DFT results

Task: estimate the DFT-r2SCAN result for Li3AsSSe3 in Cm.
Answer: length of lattice vector a 8.312 Å, b-axis lattice constant 8.280 Å, c 6.752 Å, density 3.307 g/cm³ and mean distance to the closest neighbouring atom 2.333 Å

Q: What does DFT-HSE06 give for Sc3InAl2N6 in Amm2 (-1.2% [010] uniaxial strain)?
A: The length of lattice vector a is 4.438 Å, the b-axis lattice constant is 4.387 Å, the c is 13.04 Å, the density is 5.072 g/cm³, the mean distance to the closest neighbouring atom is 2.088 Å and the shortest bond length from N to its first coordination sphere is 2.007 Å.

Task: estimate the DFT-r2SCAN result for boron suboxide in R-3m.
Answer: length of lattice vector a 5.372 Å, c 12.28 Å, density 2.625 g/cm³ and mean distance to the closest neighbouring atom 1.576 Å
In the lab, B6O (R-3m) shows a = 5.367, c = 12.325 Å and a density of 2.64 g/cm³ (B4C type, powder).

Q: What does DFT-PBEsol give for lanthanum ferrite in R-3c?
A: The length of lattice vector a is 5.460 Å, the c is 13.12 Å, the density is 7.143 g/cm³ and the mean distance to the closest neighbouring atom is 2.041 Å.
In the lab, LaFeO3 (orthorhombic, Pnma) shows a density of 6.63 g/cm³.

Q: What does DFT-PBEsol give for bcc Fe in Im-3m (-2.4% uniaxial strain along [111])?
A: The length of lattice vector a is 2.774 Å, the density is 8.691 g/cm³, the mean distance to the closest neighbouring atom is 2.354 Å, the shortest bond length from Fe to its first coordination sphere is 2.354 Å, the maximum distance from Fe to its first-shell neighbors is 2.419 Å and the average transverse strain is 0.629 %.
Experiment gives unstrained Fe (bcc, Im-3m) a = 2.866 Å (293 K, high-purity iron). Experiment gives unstrained Fe (α (bcc), Im-3m) a density of 7.86 g/cm³.

Q: What does DFT-r2SCAN give for ordered Cd2PdGa0.5Al0.5 in P-6m2 ((0001)-plane biaxial strain: +1.2%)?
A: The length of lattice vector a is 4.454 Å, the c is 8.731 Å, the density is 8.406 g/cm³, the mean distance to the closest neighbouring atom is 2.719 Å, the shortest bond length from Pd to its first coordination sphere is 2.571 Å and the maximum distance from Pd to its first-shell neighbors is 2.982 Å.

Q: What does DFT-r2SCAN give for BaCaGeS4 in P21/m (-1% uniaxial strain along [100])?
A: The length of lattice vector a is 6.587 Å, the b-axis lattice constant is 6.769 Å, the c is 8.424 Å, the density is 3.512 g/cm³, the mean distance to the closest neighbouring atom is 2.416 Å and the shortest bond length from Ca to its first coordination sphere is 2.838 Å.

Task: estimate the DFT-r2SCAN result for PdPt2NiGe2 in P3m1 (-1.5% [1-100] uniaxial strain).
Answer: length of lattice vector a 3.970 Å, c 6.540 Å, density 12.89 g/cm³, mean distance to the closest neighbouring atom 2.436 Å, shortest bond length from Pt to its first coordination sphere 2.461 Å and maximum distance from Pt to its first-shell neighbors 3.013 Å

Task: estimate the r²SCAN+D3(BJ) result for ZrSeTe in C2/m.
Answer: length of lattice vector a 14.48 Å, b-axis lattice constant 3.890 Å, c 6.729 Å, density 5.792 g/cm³, mean distance to the closest neighbouring atom 2.754 Å and β (conventional cell) 115.7 degrees

Task: estimate the HSE06+D3 result for C12H14N2O2S4 in P21/c.
Answer: length of lattice vector a 13.89 Å, b-axis lattice constant 8.143 Å, c 6.942 Å, density 1.516 g/cm³, mean distance to the closest neighbouring atom 1.222 Å and β (conventional cell) 104.8 degrees
In experiments on it, a = 13.802, b = 8.152, c = 7.032 Å (single crystal, 296 K, single-crystal X-ray diffraction, on the paper's own axes).

Q: What does DFT-PBEsol give for uranium nitride chloride in P4/nmm (+1% [001] uniaxial strain)?
A: The length of lattice vector a is 3.807 Å, the c is 7.039 Å, the density is 9.359 g/cm³, the mean distance to the closest neighbouring atom is 2.504 Å, the shortest bond length from Cl to its first coordination sphere is 3.060 Å and the maximum distance from Cl to its first-shell neighbors is 3.274 Å.
When unstrained UNCl (P4/nmm) is measured, a = 3.979, c = 6.811 Å (diffraction).

Q: What does DFT-HSE06 give for K4Au2PBi in Amm2 (+2% [100] uniaxial strain)?
A: The length of lattice vector a is 6.796 Å, the b-axis lattice constant is 10.36 Å, the c is 7.534 Å, the density is 4.950 g/cm³, the mean distance to the closest neighbouring atom is 2.952 Å and the shortest bond length from K to its first coordination sphere is 3.423 Å.